DFT results

Cs2LiVS4 (Fddd) was studied in GGA-PBE, where its average volume per atom equals 32.3 Å^3/atom. Experiment gives it a volume of 29.98 Å³/atom (diffraction).

Cl3FeK (No. 62) was studied in r²SCAN+rVV10, where its density equals 2.92 g/cm3, its energy above the convex hull of competing phases equals -34 meV per atom and its cohesive energy Ec equals 3.61 eV per atom.

Within r²SCAN, As5Ru7Sc4Si (No. 38) is found to have an E_form of -0.87 eV per atom.

BLuNi4 (No. 191) was studied in GGA-PBE, where its density equals 9.54 g/cm3, its energy above the convex hull of competing phases equals -24 meV per atom, its cohesive energy Ec equals 5.40 eV per atom and its DOS at EF equals 0.41 per eV per atom.

Within HSEsol, Br4In4SnTe (No. 71) is found to have a calculated smallest valence-to-conduction band separation at the same k-point of 0.97 eV, a density of 5.49 g/cm3 and an energy above the convex hull of competing phases of 36 meV per atom.

Cl4Tc (No. 13) was studied in r²SCAN+rVV10, where its maximum magnetic moment on an individual atom equals 1.86 Bohr magnetons, its saturation magnetization equals 0.00 T and its energy gain of the FM state over the most stable alternative spin configuration equals -14.2 meV per magnetic atom.

Within r²SCAN, BiSm2 (No. 189) (remark: 4f moments left out) is found to have a net magnetization of 0.41 Bohr magnetons per atom.

B4Ga3Li3O12 (No. 220) was studied in r²SCAN, where its net magnetization equals 0.00 Bohr magnetons per atom.

Within r²SCAN, FeRh8 (No. 164) (remark: the magnetic order is undecided) is found to have a net magnetization of 0.38 Bohr magnetons per atom.

Mg2O6V3 (No. 12) was studied in r²SCAN+rVV10, where its maximum magnetic moment on an individual atom equals 1.67 Bohr magnetons, its saturation magnetization equals 0.00 T and its energy gain of the FM state over the most stable alternative spin configuration equals -89 meV per magnetic atom.

BaFe2NaO6 (No. 123) was studied in r²SCAN, where its net magnetization equals 0.78 Bohr magnetons per atom.

Within r²SCAN, Sr2AlOsO6 (Fm-3m) is found to have a density of 7.04 g/cm3, an energy above the convex hull of competing phases of -53 meV per atom and a cohesive energy Ec of 5.86 eV per atom.

C2N2Ti3V (No. 139) was studied in r²SCAN, where its density equals 5.39 g/cm3, its cohesive energy Ec equals 6.79 eV per atom and its DOS at EF equals 0.37 per eV per atom.

BaFe3MnO7 (No. 9) was studied in HSE, where its net magnetization equals 0.00 Bohr magnetons per atom.

Ca2GeIr2 (No. 15) was studied in r²SCAN, where its net magnetization equals 0.00 Bohr magnetons per atom.

Within r²SCAN+rVV10, I2Ni (No. 164) is found to have a spin-spiral energy gain over the lowest collinear state of 0.6 meV per magnetic atom, a magnitude of the spin-spiral wave vector q of 101 ° per nm, a spin-spiral period length 2π/q of 36 Å and a deviation from collinearity of the nearest mutually rotated spins in the spin spiral of 40 °.

Within r²SCAN, AgCa4NiPt4 (No. 47) is found to have an E_form of -0.78 eV per atom.

Within r²SCAN, BaLaMn2O6 (R-3) is found to have a maximum magnetic moment on an individual atom of 3.75 Bohr magnetons, a saturation magnetization of 0.37 T and an energy gain of the FM state over the most stable alternative spin configuration of -37 meV per magnetic atom. In experiments on BaLaMn2O6 (A-site ordered perovskite, tetragonal, P4/mmm), the saturation moment per atom is 0.6 μB (in 5 T field, magnetization).

BiIrS3 (No. 62) was studied in HSE, where its calculated smallest valence-to-conduction band separation at the same k-point equals 1.83 eV.

BC3Ce (No. 65) was studied in GGA-PBE, where its average volume per atom equals 10.6 Å^3/atom.

Within r²SCAN, SbSI (I-4) is found to have a density of 4.31 g/cm3, an energy above the convex hull of competing phases of 37 meV per atom and a cohesive energy Ec of 2.58 eV per atom. Measurements on SbSI (phase not stated) find a density of 5.23 g/cm³.

Ag2S4SiSr (No. 121) was studied in HSE, where its calculated band gap equals 1.74 eV. In experiments on it, the band gap is 2.08 eV (tetragonal).

Within r²SCAN, Li3Ag2Sb (P-62m) is found to have an E_form of -0.23 eV per atom.

Within r²SCAN+rVV10, Cl6CuFeRb2 (No. 225) is found to have an average volume per atom of 23.3 Å^3/atom.

AgBr6Na2Sb (No. 12) was studied in HSE, where its calculated smallest valence-to-conduction band separation at the same k-point equals 3.40 eV.

BeP2Rb2 (No. 36) was studied in r²SCAN, where its density equals 3.15 g/cm3, its energy above the convex hull of competing phases equals 46 meV per atom and its cohesive energy Ec equals 2.93 eV per atom.

Within r²SCAN+U, Li2Ni3CoO8 (P-1) is found to have a calculated smallest valence-to-conduction band separation at the same k-point of 0.68 eV.

CsF7Mo2 (No. 125) was studied in r²SCAN, where its density equals 4.38 g/cm3, its energy above the convex hull of competing phases equals 5 meV per atom and its cohesive energy Ec equals 4.53 eV per atom.

Al4Pt4Y (No. 166) was studied in r²SCAN, where its average volume per atom equals 17.6 Å^3/atom.

LiBeAs (P4/nmm) was studied in HSE, where its calculated band gap equals 1.56 eV.

Within GGA-PBE, AgGeSm (No. 189) is found to have an average volume per atom of 21.9 Å^3/atom.

Within r²SCAN, ordered Li2ZrBr4.5Cl1.5 (No. 1) is found to have an E_form of -1.79 eV per atom.